Formula	Space group	Case	Method	Remark	Result	measured
SrCa5P3At3	Cm	at 1.5 GPa	DD-r2SCANH	-	calculated band gap 2.88 eV	-
Ba<sub>3</sub>SrO<sub>4</sub>	No. 221	+3% shear, axes [110] and [001]	r2SCAN	without LO-TO splitting	highest zone-center phonon 236 cm⁻¹	-
Li<sub>3</sub>VS<sub>2</sub>Se<sub>2</sub>	No. 35	-	r2SCAN	-	volume 27.6 Å³ per atom	-
Ti<sub>4</sub>Ga<sub>2</sub>CN	No. 164	-	PET-MAD-S 1.6 (machine-learned potential)	-	volume 13.3 Å³ per atom	-
Pb<sub>3</sub>SnO	No. 221	-	r2SCAN	-	density 9.794 g/cm³; mean distance to the nearest neighbour 2.730 Å; lattice constant a 5.043 Å; mean distance from the Pb site to its 2 nearest neighbours 2.521 Å	-
MgNi2Sb	Fm-3m	-	LDA (VWN)	-	density of states within about 0.2 eV of the Fermi level 0.423 states/eV per atom; mean Fermi velocity 6.249 10⁵ m/s	-
MoCo	No. 123	-	r2SCAN+SOC	-	calculated band gap 0.00 eV	-
PbSiGe<sub>2</sub>	No. 12	-	PET-OMAD-S (machine-learned potential)	-	volume 26.0 Å³ per atom	-
IrNi<sub>2</sub>GaB	No. 123	-	PBEsol	-	lowest optical phonon at the zone centre (negative if imaginary) 51.31 cm⁻¹	-
La<sub>6</sub>Cd<sub>3</sub>In	No. 25	same cell size and shape as La<sub>6</sub>Tl<sub>3</sub>In	HISS	doubtful: it relaxed to a cell whose proportions differ from the given one's by over 8%	density of states within about 0.2 eV of the Fermi level 0.956 states/eV per atom	-
Rb<sub>5</sub>K<sub>3</sub>S<sub>4</sub>	No. 6	-	r2SCAN	-	calculated smallest direct gap 2.652 eV	-
CdIn<sub>2</sub>GeO<sub>6</sub>	No. 148	-	PBEsol	-	volume 12.1 Å³ per atom	-
B3 MgS	-	-	r2SCAN	-	volume 22.6 Å³ per atom	MgS (Fm-3m): volume = 17.61 Å³/atom (diffraction)
Ba2CdH6	P-3m1	-	SevenNet-0 (machine-learned potential)	-	lowest optical phonon at the zone centre (negative if imaginary) -204.2 cm⁻¹	-
fcc Ru	-	-	PBEsol	-	lattice constant a 3.768 Å; density 12.55 g/cm³; mean distance to the nearest neighbour 2.665 Å; mean distance from Ru to its 12 nearest neighbours 2.665 Å	Ru (hcp, P63/mmc): density = 12.3 g/cm³ (293 K)
RuRh<sub>4</sub>Al<sub>5</sub>	No. 83	-	HSE12s+SOC	-	calculated band gap 0.00 eV	-
ZnSiPAs	I212121	-	PBEsol	-	lowest optical phonon at the zone centre (negative if imaginary) 83.89 cm⁻¹	-
Sc<sub>3</sub>AsS<sub>2</sub>	No. 12	-	r2SCAN+rVV10	-	volume 18.4 Å³ per atom	-
Mg<sub>2</sub>HfTiO<sub>6</sub>	No. 146	-	mTASK	doubtful	electron effective mass 3.14 electron masses	-
In<sub>2</sub>Ge<sub>2</sub>ScGaTe<sub>6</sub>	No. 5	-	PBEsol	-	volume 27.4 Å³ per atom	-
Pd2Au2Zn	I4/mmm	-	PBEsol	without LO-TO splitting	highest zone-center phonon 223 cm⁻¹	-
Mg<sub>3</sub>Zn<sub>2</sub>Se<sub>5</sub>	No. 119	-	PBEsol	without LO-TO splitting	highest zone-center phonon 339 cm⁻¹	-
BaAuSiGe<sub>2</sub>	No. 107	-	MACE-MPA-0 (machine-learned potential)	-	volume 22.8 Å³ per atom	-
Mg<sub>6</sub>SO<sub>3</sub>Se<sub>2</sub>	No. 1	(100) plane strained biaxially by +3%	PBEsol	without LO-TO splitting	highest zone-center phonon 522 cm⁻¹	-